| compound | space group | system | theory | calculated lowest direct band-gap energy E_dir [eV] | observed |
|---|---|---|---|---|---|
| orthorhombic barium titanate | - | +1% biaxial strain in the (010) plane | DFT-HSE06 | 4.019 | unstrained BaTiO3 (P4mm): smallest direct gap = 3.05 eV (298 K, optical absorption) |
| AgHTa2O6 | R3 | - | PBE0@PBE | 5.052 | - |
| sulvanite copper niobium sulfide | P-43m, #215 | on the lattice of Cu3VS4 | DFT-PBE | 2.072 | - |
| ordered TlCl0.5I0.5 | R-3m, #166 | - | HSE06@PBE | 2.197 | - |
| TiZrHf2O8 | C2/m, #12 | - | r2SCAN+rVV10 | 2.321 | - |
| YBa2NbO6 | P4/mmm | - | DFT-PBE | 0.266 | YBa2NbO6 (Fm-3m): band gap = 3.8 eV (powder, diffuse reflectance) |
| ScSbSTe2 | - | sheet | DFT-PBE | 1.220 | - |
| aluminum nitride | F-43m, #216 | - | HSE06@PBE | 5.507 | AlN (F-43m): smallest direct gap = 5.93 eV (film, spectroscopic ellipsometry) |
| wurtzite Si0.5Ge0.5 | P6_3mc, #186 | - | rev-vdW-DF2 | 0.430 | - |
| Ca2NI | R-3m, #166 | -3% uniaxial strain along [11-20] | HSE06@PBE | 3.398 | - |
| alpha-cesium chloride | Pm-3m, #221 | at 2 GPa | HSE06@PBE | 6.507 | CsCl (Pm-3m) at ambient pressure: band gap = 8.3 eV |
| Au2AgLa3O6 | C2/m, #12 | - | LAK | 3.094 | - |
| half-Heusler NiLuSb | - | - | DFT-PBEsol | 1.241 | - |
| ordered MoS1.5Se0.5 | C2/m, #12 | - | PBE+D3(BJ) | 1.400 | - |
| ordered Hf0.75Ti0.25O2 | P-4m2, #115 | - | DFT-PBE | 2.354 | - |
| SnGe9Si6 | P3m1 | +1% uniaxial strain along [0001] | DFT-HSE06 | 0.271 | - |